AlAgTe2 [P-421m, no. 113] was studied in r²SCAN, where its density ρ equals 6.216 g/cm3, its mean nearest-neighbour distance equals 2.781 Å, its length of lattice vector a equals 7.161 Å, its c equals 4.064 Å and its ⟨d_NN⟩ (Al site, 6-fold coordination) equals 2.907 Å. Experiment gives unstrained BaTiO3 (tetragonal perovskite, P4mm) a = 3.994, c = 4.033 Å (XRD). Experiment gives unstrained BaTiO3 (tetragonal, P4mm) a density of 6.02 g/cm³ (calculated from crystal structure). tetragonal perovskite BaTiO3 (+0.75% biaxial strain in the (100) plane) was studied in GGA-PBEsol, where its c equals 4.083 Å, its density ρ equals 6.042 g/cm3, its mean nearest-neighbour distance equals 2.082 Å, its minimum distance from Ti to its nearest neighbors equals 1.828 Å, its maximum first-shell bond length around titanium equals 2.254 Å and its strain component in the direction normal to (100) equals -0.496 %. Experimentally, RbI (Fm-3m) has a volume of 49.47 Å³/atom (diffraction). Within GGA-PBEsol, B1 RbI is found to have an average volume per atom of 48.5 Å3/atom. RuIrO4 [Cmmm, no. 65] (-0.75% biaxial strain in the (100) plane) was studied in vdW-DF2, where its calculated bandgap equals 0.00 eV. Within GGA-PBE, Co3SeSn2S [R3m, no. 160] is found to have a magnetization M of 0.14 μ_B/atom. HfWCN [P3m1] was studied in GGA-PBEsol, where its mean density of states in a window of roughly ±0.2 eV centred on E_F equals 0.346 states/eV per atom and its average Fermi velocity equals 4.119 10⁵ m/s. Ga6AlP3As4 [R3m] (+1.5% uniaxial strain along [11-20]) was studied in AM05, where its calculated bandgap equals 0.92 eV. Within r²SCAN, NbSSe [P-3m1] (P-3m1 order with 15% unlike pairs) (remark: doubtful) is found to have a mean density of states in a window of roughly ±0.4 eV centred on E_F of 0.682 states/eV per atom. Within AM05, ScPtZn [Cmcm, no. 63] is found to have a calculated bandgap of 0.00 eV. Within MACE-MPA-0 (machine-learned potential), Al2AsP [R-3m] is found to have a C44 of 49.11 GPa, a Poisson's ratio (Voigt–Reuss–Hill average) of 0.300, a v_L (polycrystal) of 6.258 km s⁻¹, a shear sound speed (polycrystalline) of 3.347 km s⁻¹ and a Debye temperature from elastic wave velocities of 431.1 K. GaAl4P2Sb3 [R3m, no. 160] (-0.75% biaxial strain in the (10-10) plane) was studied in GGA-PBEsol (remark: doubtful: the gap is so narrow that the bands may be crossed or inverted), where its calculated lowest direct bandgap equals 0.197 eV. Within PBE+D4, antifluorite Li2Te [Fm-3m] is found to have a bulk modulus B of 28 GPa.